First-principles data

1. NpK5S6 [C2/m]: r2SCAN shifted to the HSE06 gap + SOC RI at 589 nm (42° from the c axis) 2.28, refractive index for 589 nm light polarised parallel to the b-axis 2.30, principal refractive index at 589 nm (22° from a) 2.32
2. NpHgPbCl6 [P-31c]: r2SCAN+rVV10 shifted to the HSE06 gap refractive index at 589 nm (E ⊥ c) 1.88, refractive index for 589 nm light polarised parallel to the c-axis 1.81
3. VMnMg2O6 [P1]: r2SCAN+U shifted to the HSE06 gap principal refractive index at 589 nm (28° from a) 2.72, RI at 589 nm (40° from the c axis) 2.83, refractive index at 589 nm in a direction 55° from the b axis 3.55
4. UOSeI [R3m]: r2SCAN+rVV10 shifted to the HSE06 gap refractive index at 589 nm (E ⊥ c) 3.31, refractive index for 589 nm light polarised parallel to the c-axis 3.60
5. SmPrRb2Se4 [P2/m]: r2SCAN+rVV10 shifted to the HSE06 gap refractive index at 589 nm normal to the ab plane 2.32, refractive index for 589 nm light polarised parallel to the b-axis 2.50, refractive index along the a axis at 589 nm 2.50
6. sanguite (potassium trichloridocuprate(II)): r2SCAN shifted to the HSE06 gap principal refractive index at 589 nm (39° from a) 1.67, refractive index for 589 nm light polarised parallel to the b-axis 1.88, RI at 589 nm (46° from the c axis) 2.00 [measured: refractive index 1.78 (at 589 nm, middle principal value)]
7. CsRbCO3 [C2/c]: r2SCAN shifted to the HSE06 gap refractive index at 589 nm nearly normal to the ab plane 1.54, principal refractive index at 589 nm (9° from a) 1.64, refractive index for 589 nm light polarised parallel to the b-axis 1.64
8. FeCoRbF6 [P-1]: r2SCAN+U shifted to the HSE06 gap refractive index at 589 nm in a direction 59° from the b axis 1.52, principal refractive index at 589 nm (11° from a) 1.54, refractive index at 589 nm in a direction 41° from the b axis 1.54
9. C13H13BrF3NO5 [P-1]: r2SCAN+rVV10 shifted to the HSE06 gap refractive index at 589 nm in a direction 25° from the b axis 1.53, principal refractive index at 589 nm (30° from a) 1.70, RI at 589 nm (21° from the c axis) 1.82
10. WNa2F6 [P42/mnm]: r2SCAN+U shifted to the HSE06 gap refractive index at 589 nm (E ⊥ c) 1.49, refractive index for 589 nm light polarised parallel to the c-axis 1.51
11. C12H8Cl2N4Pd [P21/c]: r2SCAN+rVV10 shifted to the HSE06 gap principal refractive index at 589 nm (7° from a) 1.62, refractive index at 589 nm nearly normal to the ab plane 1.96, refractive index for 589 nm light polarised parallel to the b-axis 2.07
12. dilead silicate (Pb2SiO4) [P-1]: r2SCAN shifted to the HSE06 gap refractive index at 589 nm in a direction 47° from the b axis 2.14, principal refractive index at 589 nm (53° from a) 2.17, RI at 589 nm (41° from the c axis) 2.18
13. InMgKCl6 [P-31c]: r2SCAN+rVV10 shifted to the HSE06 gap refractive index at 589 nm (E ⊥ c) 1.71, refractive index for 589 nm light polarised parallel to the c-axis 1.69
14. Sn2PuKF8 [P-1]: r2SCAN shifted to the HSE06 gap refractive index at 589 nm nearly normal to the ac plane 1.59, principal refractive index at 589 nm (3° from a) 1.61, RI at 589 nm (5° from the c axis) 1.64
15. NpTl3Sb3Se8 [R-3m]: r2SCAN+rVV10 shifted to the HSE06 gap refractive index at 589 nm (E ⊥ c) 4.98, refractive index for 589 nm light polarised parallel to the c-axis 4.64
16. Mn2ZnCs3Cl9 [R3m]: r2SCAN+U+rVV10 shifted to the HSE06 gap refractive index at 589 nm (E ⊥ c) 1.79, refractive index for 589 nm light polarised parallel to the c-axis 1.81